Computed values

At the RPBE level, alpha-phosphorus sesquisulfide [Pnma] (remark: it relaxed far from the starting structure) shows a theoretical direct gap E_g^dir of 3.05 eV.
According to BLYP, triclinic K1 Sb1 Se2 [P-1] has a theoretical direct gap E_g^dir of 1.31 eV.
According to an optimally tuned hybrid with spin-orbit coupling, chalcopyrite lithium indium telluride [I-42d] (r2SCAN+rVV10 optimized structure) has a theoretical direct gap E_g^dir of 2.52 eV. In experiments on it, the band gap is 1.5 eV (tetragonal, direct).
At the HSE06+D3 level, thortveitite-type manganese(II) pyrophosphate [C2/m] (remark: D3 may have made this false) shows a theoretical direct gap E_g^dir of 5.41 eV.
At the revPBE+D3 level, monoclinic Ge1 S3 Sn1 [P2_1/c] shows a theoretical direct gap E_g^dir of 1.54 eV. When it is measured, the band gap is 2.23 eV.
At the QSGW level, weissbergite (TlSbS2) [P-1] (on the r2SCAN+rVV10 structure) shows a theoretical direct gap E_g^dir of 2.45 eV. Measurements on TlSbS2 (P-1) find a smallest direct gap of 1.69 eV (300 K, reflectivity).
At the r2SCAN0 level, monoclinic gallium(II) telluride shows a theoretical direct gap E_g^dir of 2.75 eV. In the lab, GaTe (C2/m) shows a band gap of 1.8 eV (layered, 0 K).
At the evGW0 level, tetragonal thallium indium diselenide [I4/mcm] (r2SCAN+rVV10 optimized structure) shows a theoretical direct gap E_g^dir of 1.63 eV. When TlInSe2 (I4/mcm) is measured, the smallest direct gap is 1.36 eV (TlSe type, single crystal, forbidden direct transition, extrapolated to zero pressure, optical absorption).
According to BEEF-vdW, LiAlSi2O6 [C2/c] has a theoretical direct gap E_g^dir of 5.74 eV.
At the HSEsol level, tetragonal spinel lithium zinc niobate shows a theoretical direct gap E_g^dir of 4.77 eV.
According to PBE0, Tl6SeI4 [P4/mnc] has a theoretical direct gap E_g^dir of 2.86 eV. When it is measured, the band gap is 1.86 eV.
According to HSE06 with spin-orbit coupling, rhombohedral B9 Ba1 Li1 O15 [R-3c] (using the r²SCAN-relaxed structure) has a theoretical direct gap E_g^dir of 7.43 eV.
According to SCAN, sursassite Mn2Al3Si3O11(OH)3 has a theoretical direct gap E_g^dir of 3.52 eV.
At the HISS level, Ba4B11O20F [Cmc21] (on the r2SCAN structure) shows a theoretical direct gap E_g^dir of 7.55 eV.
At the LDA level, chalcopyrite-type zinc silicon phosphide shows a theoretical direct gap E_g^dir of 1.11 eV. As measured, it has a smallest direct gap of 3.03 eV (80 K, thermoreflection).
According to r2SCAN0, CsNbB2O6 [Pmn21] has a theoretical direct gap E_g^dir of 6.35 eV.
At the G₀W₀@r2SCAN level, rhombohedral sodium indate (NaInO2) [R-3m] (using the r²SCAN-relaxed structure) shows a theoretical direct gap E_g^dir of 4.34 eV. Experimentally, it has a band gap of 3.9 eV (rhombohedral delafossite, powder, diffuse reflectance spectroscopy).
At the r2SCAN0 level, YbTe [Fm-3m] shows a theoretical direct gap E_g^dir of 2.55 eV.
According to MS2, monoclinic B12 H10 O24 Zn1 [P2_1/c] has a theoretical direct gap E_g^dir of 6.24 eV.
At the PBE+D3 level, orthorhombic tetrapotassium hexaniobate (K4Nb6O17) [Pna2_1] shows a theoretical direct gap E_g^dir of 2.89 eV. As measured, it has a band gap of 3.3 eV (layered photocatalyst).
At the PBE0 level, Sb2O5 [C2/c] shows a theoretical direct gap E_g^dir of 3.18 eV.
According to PBE0, alpha-alane has a theoretical direct gap E_g^dir of 4.38 eV. When it is measured, the optical gap is 3.72 eV (powder, UV-vis diffuse reflectance absorption edge).
According to rev-vdW-DF2, monoclinic B2 O10 Pb4 S1 [P2_1/c] has a theoretical direct gap E_g^dir of 3.11 eV. In experiments on it, the band gap is 4.03 eV (monoclinic).
At the GLLB-SC level, α-copper thiocyanate (using the r²SCAN-relaxed structure) shows a theoretical direct gap E_g^dir of 4.11 eV. In experiments on CuSCN (rhombohedral beta-CuSCN, R3m), the smallest direct gap is 3.84 eV (film, UV-vis absorption).
At the HSE06 level, orthorhombic RbCuZrS3 (rubidium copper zirconium sulfide) [Cmcm] shows a theoretical direct gap E_g^dir of 1.54 eV. In experiments on it, the band gap is 1.44 eV (diffuse reflectance).
According to DD-RSH-CAM with spin-orbit coupling, argyrodite-type Ag7AsS6 (using the r²SCAN-relaxed structure) has a theoretical direct gap E_g^dir of 1.75 eV.
According to HSE06, tetragonal copper zinc tin sulfide (Cu2ZnSnS4) [I-4] (using the r²SCAN-relaxed structure) has a theoretical direct gap E_g^dir of 1.31 eV.
At the r2SCAN level, tetragonal zinc arsenide (Zn3As2) [P4_2/nmc] shows a theoretical direct gap E_g^dir of 0.22 eV. Experimentally, Zn3As2 (I41/acd) has a band gap of 1.0 eV.
At the B3LYP level, monoclinic lead chromate shows a theoretical direct gap E_g^dir of 3.65 eV. Measurements on PbCrO4 (P21/c) find a band gap of 2.3 eV (monazite, monoclinic P21/n, optical absorption).
At the B3LYP level, tetragonal CsAg5Te3 (cesium silver telluride) [P4_2/mnm] shows a theoretical direct gap E_g^dir of 1.32 eV.
At the DD-RSH-CAM with spin-orbit coupling level, orthorhombic Ge1 Mg2 Se4 [Pnma] (using the r²SCAN-relaxed structure) shows a theoretical direct gap E_g^dir of 2.98 eV. As measured, Ge1 Mg2 Se4 (Pnma) has a band gap of 2.02 eV (orthorhombic, single crystal).
According to G₀W₀@r2SCAN, tetragonal Cl1 Na3 O4 W1 [P4/nmm] (using the r²SCAN-relaxed structure) has a theoretical direct gap E_g^dir of 7.71 eV.